DFT results

Formula, Symmetry, System, lab value, Theory, Remark, Cell volume per atom [A^3/atom]
tetragonal CaSrTi₂O₆, P4mm, -, -, rigid-ion Morse (force field), doubtful, 11.7
CaF2-type nickel disilicide, -, -, volume 13.17 Å³/atom (diffraction), PET-MAD-S 1.6 (machine-learned potential), -, 12.9
rutile titania, -, under uniaxial strain of +3% in the [110] direction, unstrained TiO2 (P42/mnm): volume 10.41 Å³/atom (diffraction), GFN1-xTB (tight binding), -, 9.5
trigonal Ge₃Si, P3̄m1, -, -, DFT (PBE), -, 22.9
alpha-quartz silicon dioxide, -, under biaxial strain of +0.75% in the (112̄0) plane, unstrained SiO2 (P3121): volume 12.62 Å³/atom (diffraction), PET-MAD-S 1.6 (machine-learned potential), -, 12.8
monoclinic Pt₃NiSi₄, Pm, under biaxial strain of -1% in the (001) plane, -, PET-OMAD-S (machine-learned potential), -, 14.0
orthorhombic Li₂PbHfSe₄, Pmm2, under 3 GPa, -, DFT-LDA, -, 20.9
rhombohedral AgAuBr₂, R3̄m, -, -, r2SCAN meta-GGA, -, 24.0
TiAl5, C2/m, -, -, DFT (PBE), -, 16.4
orthorhombic SnSiO₄, Cmmm, -, -, DFT-LDA, -, 9.7
tetragonal GaAlN₂, P4/mmm, under biaxial strain of +1.6% in the (001) plane, -, WC, -, 9.1
rhombohedral barium titanium oxide, -, under biaxial strain of -0.8% in the (0001) plane, unstrained BaTiO3 (R3m): volume 12.84 Å³/atom (diffraction), optB86b-vdW+U, doubtful, 12.9
monoclinic TiC₃O₈, C2, -, -, MACE-MPA-0 (machine-learned potential), -, 9.5
CuGaSeTe, I4mm, -, -, DFT-LDA, -, 19.5
cubic AgInSn, F4̄3m, -, -, DFT (PBE), -, 26.9
cubic Pb₂ZrFeO₆, Fm3̄m, -, -, PET-OMat-S (machine-learned potential), -, 13.5
orthorhombic HfTiNb₂N₄, Pmm2, under biaxial strain of -0.75% in the (001) plane, -, PET-MAD-S 1.6 (machine-learned potential), -, 10.7
L12 NiPt₃, -, -, -, PET-OMat-S (machine-learned potential), not the ground state, 14.5
trigonal HgZnTe₂, P3m1, -, -, rev-vdW-DF2, -, 33.2
tetragonal hafnium dioxide, -, -, HfO2 (P21/c): volume 11.53 Å³/atom (diffraction), PBE+D3(BJ), -, 11.2
hexagonal WMoSe₂Te₂, P6̄m2, under biaxial strain of +1% in the (0001) plane, -, MACE-MPA-0+D3(BJ) (machine-learned potential), -, 22.6
tetragonal lead tetrafluoride, I4/mmm, under 8 GPa, PbF4 (I4/mmm) at ambient pressure: volume 14.48 Å³/atom (diffraction), MACE-MPA-0+D3(BJ) (machine-learned potential), -, 13.0
cubic calcium titanium oxide, Pm3̄m, under 16 GPa, "CaTiO3 (Pnma) at ambient pressure: volume 11.17 Å³/atom (298 K, diffraction)", r2SCAN meta-GGA, -, 10.7
hexagonal Sc₂TaBiN₄, P6̄m2, -, -, PET-MAD-S 1.6 (machine-learned potential), -, 12.2